Simulation summary

Mo7SF48 (Im-3m) by HSE06+D3 → formation energy from the elements -2.38 eV/atom
ordered In0.5Al0.5N (P1), no spin by r2SCAN → formation energy from the elements -0.79 eV/atom
Mn12Ge5 (C2/m) by r2SCAN → formation energy from the elements -0.12 eV/atom
Ir2ZnSi (P4/mmm) by r2SCAN → formation energy from the elements -0.49 eV/atom
YBi3Ru4O14 (R-3m) by r2SCAN → formation energy from the elements -1.53 eV/atom
V7Ga (I4/mmm) by r2SCAN → formation energy from the elements -0.11 eV/atom
Mg15ZrSi16O48 (Cmm2) by PBE0 → formation energy from the elements -2.65 eV/atom
ordered Cd0.2Zn0.8O (Cmc21) by HSE06+D3 → formation energy from the elements -1.43 eV/atom
Mg4Zr (I4/mmm) by r2SCAN → formation energy from the elements 0.00 eV/atom
Y17Zr6TiO36 (P1) by r2SCANh → formation energy from the elements -3.69 eV/atom
Zr5Pb3 (P63/mcm) by PBEsol → formation energy from the elements -0.33 eV/atom; vs experiment: formation enthalpy = -404 kJ/mol, or -0.524 eV per atom (give or take 0.032, by direct synthesis calorimetry)
Tl2Ag2GeTe4 (Ibam) by r2SCAN → formation energy from the elements -0.20 eV/atom
FeSn4 (Cmme) by r2SCAN → formation energy from the elements 0.24 eV/atom
NiGa2Se4 (P-3m1) by r2SCAN → formation energy from the elements -0.62 eV/atom
Hf4InN (P2/m) by r2SCAN → formation energy from the elements -0.74 eV/atom
Ca2AuGa5 (Amm2) by r2SCAN → formation energy from the elements -0.56 eV/atom
RbNb6S8 (P-3) by r2SCAN → formation energy from the elements -1.36 eV/atom
rocksalt NbC (Fm-3m) by r2SCAN+rVV10 → formation energy from the elements -0.67 eV/atom; vs experiment: formation enthalpy = -140.6 kJ/mol (fcc, 298 K)
antifluorite Na2S (Fm-3m) by r2SCAN → formation energy from the elements -1.29 eV/atom; vs experiment: formation enthalpy = -89.8 kcal/mol (291 K)
Rb2HgPdBr6 (I4/mmm) by r2SCAN+rVV10 → formation energy from the elements -1.09 eV/atom
cubic Sr2Si (Fm-3m) by r2SCAN+rVV10 → formation energy from the elements -0.46 eV/atom; vs experiment: Sr2Si (Pnma): formation enthalpy = -119.1 kJ/mol (powder, 298 K, Knudsen effusion mass spectrometry and weight loss)
Bi2O2(SO4) (C2/c) by r2SCAN+rVV10 → formation energy from the elements -1.55 eV/atom
InGa2Te3 (C2/m) by r2SCAN+rVV10 → formation energy from the elements -0.41 eV/atom
CrC (Fm-3m), no spin by r2SCAN → formation energy from the elements 0.28 eV/atom
HfFeAl (Amm2) by r2SCAN → formation energy from the elements -0.40 eV/atom
Sc8Pd2Pt (C2/m) by r2SCAN → formation energy from the elements -0.62 eV/atom
Li2Ti3O7 (P21/m) by r2SCAN → formation energy from the elements -3.08 eV/atom
MgNi2Si2 (I4/mmm) by r2SCAN → formation energy from the elements -0.40 eV/atom
Bi16TiO19(SO3)7 (P1) by HSE06 → formation energy from the elements -1.28 eV/atom
Ni7B3 (P63mc) by r2SCAN → formation energy from the elements -0.26 eV/atom
LaMoN2 (Pnma), no spin by r2SCAN → formation energy from the elements -1.10 eV/atom
La2MgCo2 (Cmmm) by PBEsol → formation energy from the elements -0.05 eV/atom